Computed values

Q: What does HSE06+D3 give for Sn2OS (P4/nmm)?
A: The energy relative to the most stable decomposition products is 103 meV/atom.

Task: estimate the r2SCAN result for TaNaN2 (R-3m).
Answer: volumetric mass density 8.10 g/cm³ and cohesive energy per atom 5.77 eV atom⁻¹

Q: What does r2SCAN give for Mg2Ir5B2As (P4/mbm)?
A: The surface energy weighted by Wulff facet area fractions is 1.35 J m⁻², the proportion of the equilibrium particle surface occupied by the dominant facet type is 62 %, the flatness of the Wulff construction is 1, the Wulff shape elongation is 1.44, the Wulff shape sphericity Ψ is 0.88 and the E_f of a 5 nm nanoparticle is -0.313 eV atom⁻¹.

Task: estimate the r2SCAN result for V5Mg3B12 (P-6m2).
Answer: surface energy weighted by Wulff facet area fractions 1.48 J m⁻², proportion of the equilibrium particle surface occupied by the dominant facet type 60 %, flatness of the Wulff construction 3.22 and Wulff shape elongation 1

Task: estimate the DFT code (PBEsol) result for WS2: monolayer WS2 with 4 O added and 1 S removed, structure 3b74d7.
Answer: energy relative to the starting structure -2.60 eV

Task: estimate the drift-diffusion with the PBEsol/HSE06 barrier result for the HfN electrode on a bilayer dielectric of 2.1-nm-thick HfO2 and 0.5-nm-thick SiO2 with 2 carbon and 1 nitrogen atoms in the oxygen plane and 3 carbon plus 1 unoccupied site(s) in the second plane.
Answer: gate voltage at threshold -0.116 V and channel sheet density N_s 14.9 10¹²/cm²

Q: What does r2SCAN give for the (11-20) surface of Ba3Ir2Ga (P-31m)?
A: The work function is 1.78 eV.

Task: estimate the VASP (PBE+U) result for Mg-doped Al25Ga6In5N36.
Answer: trap energy E_T − E_V 0.4860 eV, log₁₀ of the hole capture coefficient C_p -5.34 cm³/s, PL energy 2.79 eV and radiative electron capture coefficient 0.378 10⁻¹³ cm³/s

Task: estimate the PBE result for Ru3ReYLa (P-3m1).
Answer: volumetric mass density 10.63 g/cm³, cohesive energy per atom 6.26 eV atom⁻¹ and DOS at E_F 0.94 per eV per atom

Task: estimate the r²SCAN+rVV10 result for Ti3ScSb (P4/nmm).
Answer: computed bandgap energy 0.00 eV

Q: What does r²SCAN+rVV10 give for BiPdY (P4/nmm)?
A: The heat of formation is -0.92 eV atom⁻¹.

Task: estimate the HSE06 result for K3Ag3As2 (R-3m).
Answer: computed direct band gap 1.64 eV

Task: estimate the DFT code (LDA) result for antimony in copper at 250°C.
Answer: binding energy of the vacancy–solute complex 0.597 eV, attempt frequency ν_0 3.57 THz, activation energy for solute diffusion 1.66 eV and log10 of the solute diffusion coefficient in cm²/s -18.04

Task: estimate the PBE0 result for PtCs2F6 (Fm-3m).
Answer: heat of formation -2.31 eV atom⁻¹

Task: estimate the r2SCAN result for the famatinite Cu3SbS4(1 1 2) surface (I-42m).
Answer: surface energy 0.33 J m⁻²

Task: estimate the r2SCAN result for SmCdSn (I4/mmm).
Answer: heat of formation -0.65 eV atom⁻¹

Q: What does r²SCAN+rVV10 give for the CdY2S4 thiospinel(3 1 1) surface?
A: The surface energy is 0.86 J m⁻².

Task: estimate the DFT code (r²SCAN) result for Cd-doped InSe (10^17.6 cm⁻³) grown at 650 °C with an anion share of 0.9.
Answer: base-10 logarithm of the hole concentration per cm³ 17.45, log10 dopant solubility [cm^-3] 17.86 and supersaturation (μ − μ_sat) -0.0581 eV

Task: estimate the r2SCAN result for Al6ThSmLa (P6mm).
Answer: heat of formation -0.51 eV atom⁻¹

In the lab, InAgTe2 (I-42d) shows a formation enthalpy of -115.1 kJ/mol (powder, 298 K, solid-state EMF at 420-489 K).
Task: estimate the r²SCAN+rVV10 result for chalcopyrite InAgTe2.
Answer: heat of formation -0.33 eV atom⁻¹

Q: What does our DFT code (PBE) with saddles give for a layer of TiN (thickness 2 nm) with Al and P atoms along the Σ = 5 (210) CSL boundaries?
A: The base-10 logarithm of the lifetime in hours is 4.45, the solution energy of copper is 1.06 eV, the Cu migration barrier is 0.828 eV and the grain boundary formation energy is -0.809 J m⁻².

Task: estimate the HSE06 result for SnLuNaO4 (Pnma).
Answer: computed bandgap energy 3.62 eV

Q: What does r²SCAN+rVV10 give for K6CuAsO2 (Cmmm)?
A: The volumetric mass density is 2.65 g/cm³ and the cohesive energy per atom is 2.75 eV atom⁻¹.

Q: What does PBE give for Os2LaP2 (I4/mmm)?
A: The volumetric mass density is 10.66 g/cm³, the cohesive energy per atom is 6.38 eV atom⁻¹ and the DOS at E_F is 0.59 per eV per atom.